{"compound": "moganite (SiO2)", "space_group": "C2/c", "system": "(010) biaxial strain, ε = -1.6%", "method": "BKS (force field)", "V/N [Å^3/atom]": 11.8, "experimental value": "unstrained SiO2 (C2/c): volume 12.67 Å³/atom (298 K, diffraction)"}
{"compound": "HgGaCl4", "space_group": "P-1", "system": "P = 1 GPa", "method": "rev-vdW-DF2", "V/N [Å^3/atom]": 25.5}
{"compound": "Zr2Ni12Si7", "space_group": "P-3", "system": "(11-20) biaxial strain, ε = -2.4%", "method": "DFT-PBEsol", "V/N [Å^3/atom]": 11.8}
{"compound": "Mg4SSe2Te", "space_group": "I-42m", "method": "DFT-PBEsol", "V/N [Å^3/atom]": 26.8}
{"compound": "As2SO5", "space_group": "Cm", "system": "P = 5 GPa", "method": "MACE-MPA-0 (machine-learned potential)", "V/N [Å^3/atom]": 13.4}
{"compound": "Cu2GaAlSe4", "space_group": "Aem2", "method": "DFT (r2SCAN)", "V/N [Å^3/atom]": 21.8}
{"compound": "Ti2Co3NiAl10", "space_group": "Amm2", "system": "uniaxial strain ε = +0.8% along [010]", "method": "hybrid DFT (HSE06)", "V/N [Å^3/atom]": 13.5}
{"compound": "Hf3InN2", "space_group": "P63/mmc", "system": "P = 16 GPa", "method": "DFT (r2SCAN)", "remark": "doubtful", "V/N [Å^3/atom]": 13.8}
{"compound": "Ba4AsTe3", "space_group": "Pm-3m", "method": "DFT (r2SCAN)", "V/N [Å^3/atom]": 42.6}
{"compound": "Mg2LaTaO6", "space_group": "R-3", "system": "at 2.5 GPa", "method": "PET-MAD-S 1.6 (machine-learned potential)", "V/N [Å^3/atom]": 12.6}
{"compound": "Pu", "space_group": "Fddd", "system": "+2.4% biaxial strain in the (010) plane", "method": "DFT (r2SCAN)", "V/N [Å^3/atom]": 17.7, "experimental value": "unstrained Pu (P21/m): volume 20.04 Å³/atom (diffraction)"}
{"compound": "SrNi2P2", "space_group": "I4/mmm", "method": "SevenNet-l3i5 (machine-learned potential)", "V/N [Å^3/atom]": 16.9}
{"compound": "LuIrAl", "space_group": "P-62m", "system": "(0001) biaxial strain, ε = -1.2%", "method": "DFT (r2SCAN)", "V/N [Å^3/atom]": 18.2}
{"compound": "cubic TiS2", "space_group": "Fd-3m", "system": "(110) biaxial strain, ε = -1%", "method": "DFT-PBEsol", "V/N [Å^3/atom]": 18.2, "experimental value": "unstrained TiS2 (C2/m): volume 39.12 Å³/atom (diffraction)"}
{"compound": "InAs", "space_group": "Cmcm", "method": "DFT (r2SCAN)", "V/N [Å^3/atom]": 23.7, "experimental value": "InAs (F-43m): volume 27.79 Å³/atom (diffraction)"}
{"compound": "NiAgCuAl", "space_group": "Pmmm", "system": "(001) biaxial strain, ε = +3%", "method": "mBEEF", "V/N [Å^3/atom]": 13.2}
{"compound": "Ta2Sn2S7Se", "space_group": "P3m1", "system": "at 0.5 GPa", "method": "r²SCAN+D3(BJ)-ATM+SOC", "V/N [Å^3/atom]": 21.4}
{"compound": "Rb4CdAs2", "space_group": "R-3m", "method": "PET-OMAD-S+D3(BJ) (machine-learned potential)", "V/N [Å^3/atom]": 38.9}
{"compound": "PtF4", "space_group": "I41md", "method": "BLYP", "V/N [Å^3/atom]": 14.1, "experimental value": "PtF4 (Fdd2): volume 12.71 Å³/atom (293 K, diffraction)"}
{"compound": "AuS2TaO7", "space_group": "Cmcm", "method": "rev-vdW-DF2", "V/N [Å^3/atom]": 13.9}
{"compound": "K3InH2F4", "space_group": "C2/m", "method": "DFT (r2SCAN)", "V/N [Å^3/atom]": 17.8}
{"compound": "epsilon-Ti2N", "space_group": "P42/mnm", "method": "PET-OMat-S (machine-learned potential)", "V/N [Å^3/atom]": 12.4, "experimental value": "volume 12.37 Å³/atom (diffraction)"}
{"compound": "CsMgF3", "space_group": "Pm-3m", "system": "started as I4/mcm", "method": "hybrid DFT (HSE06)", "V/N [Å^3/atom]": 14.9}
{"compound": "Ba3MgTa2O9", "space_group": "P-3m1", "system": "P = 3 GPa", "method": "hybrid DFT (HSE06)", "V/N [Å^3/atom]": 13.4, "experimental value": "Ba3MgTa2O9 (P-3m1) at ambient pressure: volume 13.65 Å³/atom (diffraction)"}
{"compound": "tetragonal MoGe2", "system": "(100) biaxial strain, ε = -1.2%", "method": "WC", "V/N [Å^3/atom]": 14.7, "experimental value": "unstrained MoGe2 (Pnma): volume 15.65 Å³/atom (diffraction)"}
{"compound": "Co2AlGa2", "space_group": "P-3m1", "method": "r²SCAN+rVV10", "V/N [Å^3/atom]": 13.2}
{"compound": "Mn4Co8ZnIn3", "space_group": "Pm-3m", "system": "(110) biaxial strain, ε = -1%", "method": "DFT-PBEsol", "V/N [Å^3/atom]": 12.1}
{"compound": "Cs2KHfOF5", "space_group": "I4mm", "method": "DFT-PBEsol", "V/N [Å^3/atom]": 19.6}
{"compound": "Lu3AlO6", "space_group": "Cmc21", "method": "MACE-MPA-0 (machine-learned potential)", "V/N [Å^3/atom]": 12.4}
{"compound": "InAl3As2P2", "space_group": "P3m1", "system": "uniaxial strain ε = -0.5% along [11-20]", "method": "GFN1-xTB (tight binding)", "V/N [Å^3/atom]": 22.6}
{"compound": "PbSiO3", "space_group": "Pm-3m", "method": "DFT-PBEsol", "V/N [Å^3/atom]": 10.2, "experimental value": "PbSiO3 (P2/c): volume 14.79 Å³/atom (diffraction)"}
{"compound": "MgK2SiSe4", "space_group": "I-42m", "method": "DFT-PBEsol", "V/N [Å^3/atom]": 31.0}